DFT results

According to r²SCAN+rVV10, C7H5NO4 in P-1 has a me* (19° from [1−11]) of 2.2 m0, a me* (10° from [110]) of 3.9 m0 and a me* (19° from [10−1]) of 8.5 m0. At the r2SCAN meta-GGA level, Zr2RuPtBi2 in I-42d shows a bulk modulus K of 135 GPa. At the r2SCAN meta-GGA level, MnCo5Ga6 in Immm shows a 3d-projected local density of states at the Fermi level per eV per manganese atom of 0.45, a 3d-projected local density of states at the Fermi level per eV per cobalt atom of 0.46, a 4s-projected local density of states at the Fermi level per eV per gallium atom of 0.014 and a 4p-projected local density of states at the Fermi level per eV per gallium atom of 0.12. According to r2SCAN meta-GGA, Ba5In2Ge in I4/mcm has a 5d-projected local density of states at the Fermi level per eV per barium atom of 0.41, a 5s-projected local density of states at the Fermi level per eV per indium atom of 0.021, a 5p-projected local density of states at the Fermi level per eV per indium atom of 0.56, a 4s-projected local density of states at the Fermi level per eV per germanium atom of 0.007 and a 4p-projected local density of states at the Fermi level per eV per germanium atom of 0.22. At the r²SCAN+rVV10 level, Zn(O2)F2 in P2/c shows a mean net atomic charge of Zn from Bader analysis of 1.50 e, a mean net atomic charge of O from Bader analysis of 0.00 e and a mean net atomic charge of F from Bader analysis of -0.75 e. According to r2SCAN meta-GGA, Y2Ir3PtSi4 in P-4m2 has a N(EF) with SOC of 0.36 per eV per atom and a cohesive energy Ec including the spin-orbit interaction of 6.23 eV atom⁻¹. At the r²SCAN+rVV10 level, AgIrBr4 in C2/m shows a shortest Ir–Br distance of 2.50 angstrom and a shortest Ag–Br distance of 2.82 angstrom. According to r2SCAN meta-GGA, K4IrO6 in R-3c has an Ir-projected spin moment magnitude from a calculation with spin-orbit coupling of 0.28 μ_B, an O-projected spin moment magnitude from a calculation with spin-orbit coupling of 0.20 μ_B and a net spin moment with SOC of 0.89 μB per formula unit. According to HSE06 hybrid DFT, Sr4GeS5 in I4 has a theoretical smallest direct gap of 3.52 eV and a theoretical SOC-corrected band gap of 3.17 eV. At the r²SCAN+rVV10 level, Cs2Tl2MgBr6 in C2/m shows a theoretical min. direct gap (incl. SOC) of 3.27 eV. At the r2SCAN meta-GGA level, Nb2Ni3Rh3 in Pmmm shows a ⟨V_Bader⟩(Nb) of 12.1 Å³, a ⟨V_Bader⟩(Ni) of 11.8 Å³ and a ⟨V_Bader⟩(Rh) of 15.6 Å³. According to r2SCAN meta-GGA, VMnPd6 in P4/mmm has an occupation n_3d per V atom of 3.6, a centre of gravity of the occupied V 3d states with respect to the Fermi energy of -2.09 eV, an occupation n_3d per Mn atom of 5.4, a centre of gravity of the occupied Mn 3d states with respect to the Fermi energy of -3.17 eV, an occupation n_4d per Pd atom of 9.3 and a centre of gravity of the occupied Pd 4d states with respect to the Fermi energy of -2.90 eV. At the r2SCAN meta-GGA level, Pd2Zn3Al in C2/c shows an occupation n_4d per Pd atom of 9.5, a centre of gravity of the occupied Pd 4d states with respect to the Fermi energy of -3.56 eV, an occupation n_3d per Zn atom of 10, a centre of gravity of the occupied Zn 3d states with respect to the Fermi energy of -7.75 eV, an occupation n_3p per Al atom of 2.8 and a centre of gravity of the occupied Al 3p states with respect to the Fermi energy of -3.97 eV. According to r2SCAN meta-GGA, Zr2AlSn3 in Amm2 has a N(EF) with SOC of 0.29 per eV per atom. At the r²SCAN+rVV10 level, In2Bi in Cmcm shows a perceptual lightness L* of 90, a CIELAB a* (+ red, − green) of 0.00, a color parameter b* of -3 and a C* (CIELAB color) of 3. At the r2SCAN meta-GGA level, CaAu3Sb2 in Immm shows a D(EF) of 0.28 per eV per atom. At the r²SCAN+rVV10 level, BaAg2SnSe2S2 in C2 shows a bulk modulus K of 39 GPa. At the r2SCAN meta-GGA level, YAu3 in P63/mmc shows an unscreened Drude plasma frequency ħω_p of 5.48 eV, an unscreened plasma energy (minimum over polarisation directions) of 5.18 eV, a lowest bulk plasmon energy of 11.75 eV, a plasmonic quality factor −ε1/ε2 at 633 nm of 1.3, a solar absorptivity of the opaque material of 31 % and a T_vis of a 10 nm film of 42 %. At the r2SCAN meta-GGA level, CaAsS3 in P21/c shows an electron effective mass m* of 2.00 m0. According to r2SCAN meta-GGA, SrCu6P2 in P4/mmm has an occupation n_3d per Cu atom of 9.8, a centre of gravity of the occupied Cu 3d states with respect to the Fermi energy of -3.14 eV, an occupation n_3p per P atom of 4.4 and a centre of gravity of the occupied P 3p states with respect to the Fermi energy of -3.72 eV. According to r2SCAN meta-GGA, BaZnSn in P4/nmm has a cell volume per atom of 30.6 A^3/atom. In experiments on BaZnSn (P63/mmc), the volume is 31.37 Å³/atom (diffraction). According to r2SCAN meta-GGA, WNi5Cu2 in I4/mmm has an optical dielectric constant (real part, 633 nm) of -9.6 and an ε2 at 633 nm of 39. At the r²SCAN shifted to the HSE06 gap level, Bi2MgTiO6 (bismuth magnesium titanate) in P1 shows a n(589 nm) at 61° from the a axis of 2.22, a refractive index n at 22° from [010] (λ = 589 nm) of 2.31 and a n(589 nm) at 29° from the a axis of 2.33. At the r2SCAN meta-GGA level, Ag3RuF7 in Cm shows a r2SCAN Eg w/o SOC of 0.96 eV.